How well do first-principles methods describe Y6Pt13Al4 (Im-3m)?

Volume
- calculated, r²SCAN: 18.55 Å³/atom
- experiment: 18.30 Å³/atom (293 K, diffraction)